1. SbBSeS3 in P2_1/c: r²SCAN+rVV10 cell volume per atom 26 Å^3/atom
2. InFr5Te4 in I222: r²SCAN+rVV10 cell volume per atom 57 Å^3/atom
3. Ta2MnB4 in Immm: r2SCAN cell volume per atom 10 Å^3/atom
4. Sn2AuNb in P1: r2SCAN cell volume per atom 22 Å^3/atom
5. Ta2TiO7 in P6_3/mmc: r²SCAN+rVV10 cell volume per atom 13 Å^3/atom
6. MgInO2 in Immm: r2SCAN cell volume per atom 13 Å^3/atom
7. Fe3SI4 in P1: r²SCAN+U+rVV10 cell volume per atom 34 Å^3/atom
8. Zr3InN5 in Pm: r2SCAN cell volume per atom 15 Å^3/atom
9. Au2CoTe5 in P-1: r²SCAN+rVV10 cell volume per atom 27 Å^3/atom
10. Au5Ge2As3 in P-1: r²SCAN+rVV10 cell volume per atom 20 Å^3/atom
11. Ti2NbO5 in C2: r²SCAN+U cell volume per atom 11 Å^3/atom
12. IrO(AsO4) in P212121: r²SCAN+rVV10 cell volume per atom 13 Å^3/atom
13. CrS2 in I-42d: r²SCAN+rVV10 cell volume per atom 22 Å^3/atom
14. NbPd3Te3 in P21/m: r²SCAN+rVV10 cell volume per atom 22 Å^3/atom
15. AgLaSb2O5 in P422: r²SCAN+rVV10 cell volume per atom 18 Å^3/atom
16. CoTaB in P-62m, spin polarization neglected: r2SCAN cell volume per atom 11 Å^3/atom
17. Mo3SiC2 in P-6m2, spin polarization neglected: r2SCAN cell volume per atom 12 Å^3/atom
18. Co9Ta2Ti in P6_3/mmc, spin polarization neglected: r2SCAN cell volume per atom 12 Å^3/atom
19. GaMnB in Imma: r2SCAN cell volume per atom 12 Å^3/atom
20. Fe2Ni2BaN4 in Pm: r2SCAN cell volume per atom 13 Å^3/atom
21. Pd4MnH in Amm2: r2SCAN cell volume per atom 13 Å^3/atom
22. CoZnAg2S3 in Pm: r²SCAN+rVV10 cell volume per atom 18 Å^3/atom
23. SnZnSe2 in Pnma: r²SCAN+rVV10 cell volume per atom 25 Å^3/atom
24. NiTeSe5 in P1: r²SCAN+rVV10 cell volume per atom 24 Å^3/atom
25. IrCoO3 in P6_3/mmc: r²SCAN+U cell volume per atom 11 Å^3/atom
26. SiS2 in P42/nmc: vdW-DF-cx cell volume per atom 21 Å^3/atom; vs experimental value: SiS2 (I-42d): volume = 21.34 Å³/atom (diffraction)
27. BiCdLi in Pnma: r²SCAN+D4 cell volume per atom 25 Å^3/atom
28. beta-AuTi3 in Pm-3n: r2SCAN cell volume per atom 16 Å^3/atom; vs experimental value: volume = 16.54 Å³/atom (diffraction)
29. Y2MoO5 in P-1: r2SCAN cell volume per atom 13 Å^3/atom
30. IrCu2O5 in Cmmm: r2SCAN cell volume per atom 13 Å^3/atom
31. Ba2GeTe2Se2 in Pnma: r²SCAN+rVV10 cell volume per atom 35 Å^3/atom; vs experimental value: Ba2GeTe2Se2 (P21/m): volume = 33.13 Å³/atom (diffraction)
32. Zr2Hf6C in P-3m1: r2SCAN cell volume per atom 21 Å^3/atom